DFT results

formula  symmetry  system  method  result  observed
CdB2O4  No. 15  -  HSE06 hybrid DFT  computed band-gap energy 5.15 eV  -
LiSrGaN2  P21/c  -  HSEsol  net spin moment 0.00 μB per atom  -
scandium beryllium germanide Sc6Be16Ge7  No. 174  -  the learned potential PET-MAD, at its own relaxed structure and not DFT's  volume after relaxation with a machine learning potential 12.91 A^3/atom; formation energy from a machine learning potential at its own optimized geometries -0.377 eV atom⁻¹; energy relative to competing phases from a machine-learning potential at its own optimized geometries 65 meV atom⁻¹  -
potassium magnesium silicide KMg2Si2  No. 139  -  DFT (PBE)  ρ 2.02 g/cm^3; energy above the lowest-energy combination of other phases 61 meV atom⁻¹; cohesion energy 2.66 eV atom⁻¹; total DOS at the Fermi energy 0.31 per eV per atom  -
RbFeMo2O8  P-3m1  -  HSE06 hybrid DFT  computed direct band gap 3.91 eV  -
Tl3AsS3  R3m  -  an optimally tuned hybrid (PBE-based)  tuned amount of Fock exchange in the short range 20.8 %; second central moment of the Wannier function used in the tuning procedure 5.53 Å²  -
Mn5S6  C2/m  -  r2SCAN meta-GGA  computed band-gap energy 0.00 eV  -
Mg2Ni3Sn  P63/mmc  -  r2SCAN meta-GGA  mean atomic volume 14.8 A^3/atom  -
antiperovskite Tb3InN  -  -  DFT (PBE)  ρ 8.83 g/cm^3; energy above the lowest-energy combination of other phases -108 meV atom⁻¹; total DOS at the Fermi energy 0.37 per eV per atom  -
epsilon-Ni3N  -  -  r2SCAN meta-GGA  formation energy per atom 0.03 eV atom⁻¹  -
CrTaCl7  P42/mmc  -  r2SCAN+rVV10  net spin moment 0.44 μB per atom  -
thallium barium telluride Tl2BaTe2  No. 166  -  DD-RSH-CAM with spin-orbit coupling  computed energy by which the lowest direct gap exceeds the band gap with the DD-RSH-CAM functional 0.05 eV  -
barium silver titanium selenide BaAg2TiSe4  No. 3  -  r2SCAN meta-GGA  ρ 4.95 g/cm^3; cohesion energy 3.96 eV atom⁻¹  -
manganese oxide MnO2  No. 227  -  HSE06 hybrid DFT  Heyd–Scuseria–Ernzerhof (HSE06) energy gap E_g 3.12 eV  MnO2 (β): band gap = 0.26 eV (thermal gap from intrinsic conduction, intrinsic conductivity vs temperature)
beryllium manganese chloride BeMnCl4  No. 82  -  r2SCAN+U  formation energy per atom -1.59 eV atom⁻¹  -
NiSe6I2  No. 2  gap: HSE06, wavelength: 589, thickness: 500  an independent-particle absorption spectrum (r2SCAN+rVV10, shifted to HSE06's gap)  computed optical absorption edge minus bandgap 0.04 eV; spread of the absorption onset energy E_onset between polarisations 0.17 eV; α at λ = 589 nm 6.80 per μm; theoretical maximum solar cell efficiency for a film 500 nm thick 31.0 %; 589 nm refractive index 3.31; Δn at 589 nm 0.423  -
LaCrTeO6  No. 149  -  r2SCAN+U  ρ 5.70 g/cm^3; energy above the lowest-energy combination of other phases -33 meV atom⁻¹  -
HfMoO4(SeO3)  No. 1  -  an optimally tuned hybrid (PBE-based)  tuned amount of Fock exchange in the short range 27.6 %; second central moment of the Wannier function used in the tuning procedure 1.26 Å²  -
orthorhombic SmCrO3  -  -  DFT (PBE)  mean atomic volume 11.5 A^3/atom  SmCrO3 (Pm-3m): volume = 11.50 Å³/atom (diffraction)
sodium platinum aluminum oxide NaPt2AlO6  No. 5  -  r2SCAN+rVV10  computed band-gap energy 2.75 eV  -
NaNi2ScO6  P21/m  -  DFT (PBE)  net spin moment 0.00 μB per atom  -
GaI  Cmcm  -  r2SCAN meta-GGA  net spin moment 0.00 μB per atom  -
wurtzite MnO  P63mc  -  PBEsol+DMFT at 600 K  magnetic-ion character at the poorer band edge in DMFT, set to 0 if gapless or if a wide band determines the gap 0.0 %  -
As3PTeS4  P-1  -  r2SCAN+D4  energy above the lowest-energy combination of other phases 76 meV atom⁻¹  -
RbPd3Tl  R-3m  -  r2SCAN meta-GGA  formation energy per atom -0.02 eV atom⁻¹  -
Cs-Rb-Au compound Cs4RbAu5  No. 83  -  HSEsol  computed direct band gap 1.62 eV; ρ 7.26 g/cm^3; energy above the lowest-energy combination of other phases 43 meV atom⁻¹  -
Sr3Ge2O7  No. 139  -  DFT (PBE)  mean atomic volume 12.6 A^3/atom  -
cubic Laves phase LaFe2  -  -  r2SCAN meta-GGA  net spin moment 1.37 μB per atom  -
barium titanium tungsten nitride BaTiWN4  No. 82  -  HSE06 hybrid DFT  mean atomic volume 19.0 A^3/atom  -
ZnNi(CN)2  R3m  -  r2SCAN meta-GGA  mean atomic volume 11.5 A^3/atom  -
cubic RbNiF3  No. 221  -  r2SCAN+U  net spin moment 0.00 μB per atom  RbNiF3 (6H hexagonal perovskite, P63/mmc): saturation moment per atom = 0.152 μB (4.2 K)
Ru-Pd-Al compound RuPdAl2  No. 225  -  r2SCAN meta-GGA  mean atomic volume 13.5 A^3/atom  -